Cr2AlC MAX phase (P6_3/mmc) / revPBE / bulk elastic modulus: 167 GPa [lab value: bulk modulus 165 GPa (powder, synchrotron X-ray diffraction in diamond-anvil cell)]
orthorhombic Ca2CuO3 (Immm) / AM05 / bulk elastic modulus: 119 GPa
spinel ZnCr2S4 (Fd-3m) / r2SCANh / bulk elastic modulus: 98 GPa [lab value: bulk modulus 96 GPa (300 K, synchrotron powder XRD in a diamond anvil cell with helium)]
dioptase (CuSiO3·H2O) / SCAN / bulk elastic modulus: 101 GPa
tetragonal YCrO4 (I4_1/amd) / r2SCAN+U / bulk elastic modulus: 138 GPa [lab value: bulk modulus 136 GPa (zircon, powder, 300 K, high-pressure XRD)]
FeSiO3 orthopyroxene / PBE0 / bulk elastic modulus: 76 GPa [lab value: bulk modulus 101 GPa (ferrosilite (orthorhombic pyroxene), single crystal, 298 K, adiabatic)]
perovskite YTiO3 (Pnma) / PBEsol / bulk elastic modulus: 200 GPa [lab value: bulk modulus 163 GPa (orthorhombic perovskite (GdFeO3 type), 295 K, synchrotron powder XRD in diamond-anvil cell)]
hexagonal Cs2W3O9(TeO3) (P6_3) / r2SCAN+rVV10, Reuss's bound, as under hydrostatic pressure / bulk elastic modulus: 54 GPa
alpha-WB (I4_1/amd) / rev-vdW-DF2 / bulk elastic modulus: 350 GPa [lab value: bulk modulus 381 GPa (powder, radial X-ray diffraction in a diamond anvil cell to 36 GPa)]
orthorhombic KCN (Pmmn) / BEEF-vdW / bulk elastic modulus: 16 GPa [lab value: KCN (NaCl type, Fm-3m): bulk modulus 14.3 GPa]
rhombohedral Bi2Se3 / r2SCAN0 / bulk elastic modulus: 26 GPa [lab value: bulk modulus 53 GPa (rhombohedral tetradymite, 300 K, high-pressure powder XRD)]
1T-TiSe2 (P-3m1) / LAK / bulk elastic modulus: 31 GPa